Calculated properties

- ordered W0.5Mo0.5Se2, atomically thin sheet, biaxially strained in plane by +1%: HSE03 computed bandgap 1.69 eV
- tetragonal W6RhPt (P4/mmm), -1% isotropic strain within the (001) plane: LAK computed bandgap 0.00 eV
- orthorhombic In5GaAsBi5 (Pmm2): PBE+D3(BJ) computed bandgap 0.00 eV
- tetragonal Y2Sc5GaN8 (P4/mmm), +2% isotropic strain within the (001) plane: revPBE (remark: doubtful: the gap is so narrow that the bands may be crossed or inverted) computed bandgap 0.11 eV
- rhombohedral ordered AlP0.5As0.5 (R3m): HSEsol computed bandgap 1.98 eV
- cubic aluminum fluoride, -3% isotropic strain within the (001) plane: GW (G0W0@PBEsol) computed bandgap 12.62 eV [experiment: unstrained AlF3 (R-3c): band gap 11.0 eV (approximate value)]
- Li2CuBi (Fm-3m), at 4 GPa: LDA computed bandgap 0.00 eV
- Ta5AlSiC3 (R3m): AM05 computed bandgap 0.00 eV
- Fe2Pt3Ni3 (P4mm), +2% uniaxial strain along [001], other dimensions held: revTPSS computed bandgap 0.00 eV
- 1T-titanium diselenide, +3% biaxial (0001) strain at constant perpendicular cell length: PBE+D3(BJ) computed bandgap 0.00 eV [experiment: unstrained TiSe2 (P-3m1): band gap 0.07 eV]
- Ag5InPO6 (P312): PBEsol computed bandgap 0.00 eV
- hexagonal bismuth monoiodide (BiI) (P63/mmc): LDA (VWN) computed bandgap 0.00 eV [experiment: BiI (C2/m): band gap 0.14 eV (ARPES on cleaved)]
- rhombohedral bismuth telluride (Bi2Te3) (R-3m), +1.5% biaxial (0001) strain at constant perpendicular cell length: PBE+D3(BJ) computed bandgap 0.20 eV [experiment: unstrained Bi2Te3 (R-3m): optical gap 0.2 eV (infrared transmission and reflection)]
- orthorhombic KAlHf2S5O (Amm2), fixed RbAlHf2S5O cell: PBE computed bandgap 1.06 eV
- rhombohedral MoTeSe (R3m), +3% isotropic strain within the (0001) plane: GW (G0W0@PBE) computed bandgap 0.72 eV
- orthorhombic ordered Hf0.25Ti0.75O2 (C222), +2.25% uniaxial strain parallel to [100]: revPBE computed bandgap 2.32 eV